Within r²SCAN, C15 Ni₂Sc is found to have an a-axis lattice constant of 6.855 Å. In experiments on Ni2Sc (Fd-3m), a = 6.926 Å (C15 Cu2Mg type).
rutile magnesium fluoride [No. 136] was studied in GGA-PBE, where its a-axis lattice constant equals 4.690 Å and its unit-cell edge length c equals 3.090 Å. Experimentally, it has a = 4.62 Å (tP6).
Within GGA-PBEsol, monoclinic ordered In₀.₅Al₀.₅P₀.₇₅Sb₀.₂₅ [No. 6] is found to have an a-axis lattice constant of 5.847 Å, a unit-cell edge length b of 4.129 Å and a unit-cell edge length c of 8.229 Å.
Within r²SCAN, tetragonal NiCo₂Si₆ [No. 139] is found to have an a-axis lattice constant of 3.765 Å, a unit-cell edge length c of 15.98 Å, a calculated density of 5.059 g cm⁻³, a ⟨dNN⟩ of 2.293 Å and a minimum nearest-neighbour distance of 2.281 Å.
Within GGA-PBEsol, a thin (111)-oriented layer of MgLa₃ (around 12 Å in thickness) is found to have an a-axis lattice constant of 7.116 Å, a ⟨dNN⟩ of 3.431 Å and an out-of-plane distance between the outermost atoms of 8.640 Å.
LaTaO4 [Cmc21] was studied in GGA-PBE, where its a-axis lattice constant equals 3.972 Å, its unit-cell edge length b equals 14.99 Å and its unit-cell edge length c equals 5.665 Å. Experimentally, it has a = 3.948, b = 14.688, c = 5.679 Å (diffraction, on the paper's own axes).
Rb2CrF6 [Fm-3m] was studied in GGA-PBEsol, where its a-axis lattice constant equals 8.468 Å, its calculated density equals 3.685 g cm⁻³, its ⟨dNN⟩ equals 2.092 Å and its average distance d_avg from Rb to the 12 nearest atoms equals 3.008 Å. Measurements on it find a = 8.51 Å (cubic).
Sn substituting for Sb (3-fold site) in Sb2S3 [Pnma] (1 in 16) was studied in PBE+D3(BJ), where its a-axis lattice constant equals 11.14 Å, its unit-cell edge length b equals 3.844 Å, its unit-cell edge length c equals 10.85 Å, its average distance from the dopant site to its 3 nearest neighbors equals 2.631 Å and its lattice volume change on a per-atom basis equals -0.564 %.